Calculated properties

AgCuMgGeTe4 in #82 by r2SCAN => volume 30.1 Å³/atom
platinum sulfide Pt2S3 in #166 by r²SCAN+rVV10 => volume 18.0 Å³/atom
MoBO3 in P63/mmc by HSE06 => volume 12.5 Å³/atom
Ti2SiN in #166 by r2SCAN => volume 12.5 Å³/atom
SiB4O8 in #95 by r2SCAN => volume 15.8 Å³/atom
NaCaTi2W2Co4GeAs5 in #6 by r2SCAN => volume 17.2 Å³/atom
barium thorium oxide BaThO3 in #62 by r2SCAN => volume 18.3 Å³/atom; vs experiment: BaThO3 (Pm-3m): volume 17.98 Å³/atom (diffraction)
GeSi7As6 in C2/m by r2SCAN => volume 24.4 Å³/atom
Bi5Pd2Ge3Sb5O30 in #149 by r²SCAN+rVV10 => volume 12.8 Å³/atom
Ni2TaBO6 in #62 by r²SCAN+U => volume 9.8 Å³/atom
Ag2Be6ScAlO10 in #164 by r2SCAN => volume 8.9 Å³/atom
intermetallic LiPdGa in #189 by r2SCAN => volume 14.1 Å³/atom
NaLi3Mg2Cd2Bi4 in #111 by r²SCAN+rVV10 => volume 26.8 Å³/atom
realgar (As4S4) by r²SCAN+rVV10 => volume 24.7 Å³/atom; vs experiment: volume 24.90 Å³/atom (296 K, diffraction)
NaTaWSi4O14 in #7 by r2SCAN => volume 14.0 Å³/atom
SrNb3O8 in Amm2 by r2SCAN => volume 13.6 Å³/atom
intermetallic Nb12Sn3Bi in #202 by r2SCAN => volume 18.8 Å³/atom
cesium gold chloride Cs2AuCl in #225 by r2SCAN => volume 37.8 Å³/atom
Pr4TmPb3Ge in Cmc21 by r2SCAN => volume 30.9 Å³/atom
α-CuMoO4 by r²SCAN+U => volume 14.5 Å³/atom; vs experiment: volume 12.68 Å³/atom (diffraction)
cerium hafnium tantalum oxide CeHfTaO6 in #149 by HSE06 => volume 14.1 Å³/atom
MgAl2SiN4 in #121 by r²SCAN+rVV10 => volume 10.4 Å³/atom
CrHf2Ge2TaN8 in #17 by PBEsol => volume 11.2 Å³/atom
Tl2In10Sn3Te19 in C2 by r²SCAN+rVV10 => volume 36.0 Å³/atom
GaSnSbO6 in #102 by r2SCAN => volume 11.2 Å³/atom
vanadium rhenium silicide V4ReSi3 in #140 by r2SCAN => volume 13.2 Å³/atom
TeSe2 in #148 by r2SCAN => volume 29.6 Å³/atom
barium bismuth tantalum oxide Ba3Bi3TaO12 in #166 by r2SCAN => volume 16.1 Å³/atom
potassium mercury cadmium antimonide K2HgCdSb2 in #187 by r²SCAN+rVV10 => volume 33.4 Å³/atom
InTaOF4 in #123 by HSE06 => volume 19.1 Å³/atom
LiMn9Ge8Te18 in #65 by r2SCAN => volume 28.2 Å³/atom
Cu2Ge3As2Te2 in #7 by r²SCAN+rVV10 => volume 23.7 Å³/atom